DFT results

We ran RPBE on B1 lead monotelluride (at 1.5 GPa) and found that its volume per atom is 35 Å3/atom. In experiments on PbTe (Fm-3m) at ambient pressure, the volume is 33.61 Å³/atom (298 K, diffraction).

We ran DFT-PBEsol on SrCd2As2 (P-3m1, no. 164) and found that its volume per atom is 25 Å3/atom.

When PdSb2 (Pa-3) (-3% uniaxial strain along [110]) is calculated with CHGNet 0.3.0 (machine-learned potential), the volume per atom is 24 Å3/atom. Measurements on unstrained PdSb2 (Pa-3) find a volume of 22.45 Å³/atom (diffraction).

We ran DFT-r2SCAN on B1 lead monoselenide and found that its volume per atom is 29 Å3/atom. Measurements on PbSe (Fm-3m) find a volume of 28.45 Å³/atom (120 K, diffraction).

We ran SevenNet-l3i5 (machine-learned potential) on Hf2ZrTiO8 (P-42m, no. 111) (-1.5% biaxial strain in the (001) plane) and found that its volume per atom is 11 Å3/atom.

We ran SevenNet-l3i5 (machine-learned potential) on Pb2ZrTiO6 (Pmm2) and found that its volume per atom is 14 Å3/atom.

When BaTi2HfO6 (P4/mmm, no. 123) is calculated with DFT-PBE, the volume per atom is 12 Å3/atom.

We ran DFT-PBEsol on Ba4HfO6 (R-3c, no. 167) (+0.5% uniaxial strain along [0001]) and found that its volume per atom is 18 Å3/atom.

We ran SevenNet-0 (machine-learned potential) on Ba2LaNbO6 (P4/mmm, no. 123) (at 7.5 GPa) and found that its volume per atom is 16 Å3/atom. In experiments on Ba2LaNbO6 (C2/m) at ambient pressure, the volume is 16.10 Å³/atom (diffraction).

We ran DFT-r2SCAN on manganese(II) aluminate spinel (Fd-3m, no. 227) and found that its volume per atom is 10 Å3/atom.

We ran MACE-MPA-0 (machine-learned potential) on ordered WGe0.6Si1.4 (Fmm2, no. 42) (+2.25% biaxial strain in the (001) plane) and found that its volume per atom is 14 Å3/atom.

We ran DFT-PBEsol on ordered Si0.5Sn0.5 (R-3m, no. 166) (+1% biaxial strain in the (11-20) plane) and found that its volume per atom is 27 Å3/atom.